Calculated properties

crystal; space group; case; experiment; functional; remark; result
SrCaRuCuO6; R3, rhombohedral; -; -; SevenNet-l3i5 (machine-learned potential); -; "elastic modulus C11 142.3 GPa; elastic modulus C12 97.93 GPa; elastic modulus C13 40.10 GPa; elastic modulus C33 111.3 GPa; elastic modulus C44 -1.37 GPa; Γ-point frequency of the computational cell's topmost phonon branch 584.9 cm^-1"
Ru2Rh2NiAl5 (110); P4mm, tetragonal; thickness t = 8.4 Å; -; r2SCAN; -; WF 4.79 eV
La4RhPd; P4/mcc, tetragonal; neutral O interstitial defect, 24-atom supercell, elemental reference states; -; r2SCAN; -; energy of formation -5.31 eV
VGe2 (vanadium digermanide); P6222, hexagonal; (11-20) surface, thickness t = 6.3 Å; -; HSE06; -; DOS near E_F (about ±0.2 eV) 0.321 states/eV per atom
Ba2InO4; I4/mmm; (001) surface, 13.1 Å film; -; SevenNet-l3i5 (machine-learned potential); -; γ_surf 0.38 J m⁻²
YSi3; I4/mmm; Ta substituting for Y (site 1 of 2), 1 in 8; -; r2SCAN; -; DOS near E_F (about ±0.4 eV) 0.362 states/eV per atom
Tl2SnTe5; Fmmm, orthorhombic; -; -; r2SCAN; -; "lattice constant a 12.01 Å; b-axis lattice constant 12.11 Å; c-axis length 15.29 Å"
Sr2BiF2; I4/mmm, tetragonal; -; -; PET-MAD-S 1.6 (machine-learned potential); -; volume 23.6 Å³/atom
Ca3ZnAl3Sn2 (10-10); P-62m, hexagonal; thickness t = 12.6 Å; -; SCAN+rVV10; -; WF 3.14 eV
triclinic copper tungstate; -; -; band gap = 2.3 eV (triclinic, wolframite-related, 300 K, optical absorption); r2SCAN0; "not the ground state; doubtful"; calculated largest spacing between adjacent energy levels near the Fermi level 4.391 eV
YCuMnTe3; Cmcm, orthorhombic; -; -; rVV10; without LO-TO splitting; highest optical phonon frequency at Γ 196 cm^-1
V3Mo2; R-3m, rhombohedral; -; -; WC; -; DOS near E_F (about ±0.2 eV) 0.856 states/eV per atom
Sn3Pt2S10; C2/m; sheet, 2 layers; -; LDA; -; directional harmonic mean hole mass ⟨1/m_h*⟩⁻¹ 1.218 m_0
Ti8C4NO3; R-3m, rhombohedral; neutral O monovacancy, supercell of 32 atoms; -; PBEsol; -; DOS near E_F (about ±0.4 eV) 0.369 states/eV per atom
LuIrSn (10-10); P-62m, hexagonal; thickness t = 19.3 Å; -; optB88-vdW; doubtful: it includes the strain energy of another functional's geometry; γ_surf 1.45 J m⁻²
Ta2Ir5RuSi4; I4/mmm, tetragonal; -; -; OFR2; -; formation enthalpy -0.57 eV per atom
ScAlO3 (scandium aluminate); P21/m, monoclinic; -; ScAlO3 (Pnma): volume = 9.30 Å³/atom (diffraction); rigid-ion Morse (force field); -; volume 11.6 Å³/atom
α-diplatinum silicide; -; Rh replacing Pt, 1 in every 16 substituted; -; SOGGA11; doubtful: the cell's symmetry or starting geometry may have kept it from a lower structure; DOS near E_F (about ±0.4 eV) 0.400 states/eV per atom
Ti5Ge2Bi; Fmmm; As substituting for Ge, 1 in 8; -; LDA; doubtful: it includes the strain energy of another functional's geometry; substitution energy E_sub -0.85 eV
ScVO4 (scandium vanadate); P2/c, monoclinic; -; ScVO4 (I41/amd): optical gap = 3.49 eV (77 K, lowest band of the luminescence excitation spectrum); HSE06; -; calculated smallest direct gap 3.652 eV
Co2AlSi2; P-3m1; Ag substituting for Co, 1 in 12; -; MACE-MPA-0 (machine-learned potential); -; substitution energy E_sub 2.47 eV
Y4ScAs5; I4/m, tetragonal; -; -; HSE06; doubtful: it includes the strain energy of another functional's geometry; formation enthalpy -1.77 eV per atom
Ta2WAl; P4/mmm; -; -; PBEsol; -; θ_D^el 329.5 K
ZnSeF (100); C2, monoclinic; thickness t = 13.6 Å; -; HSEsol; -; calculated VBM–CBM gap 2.27 eV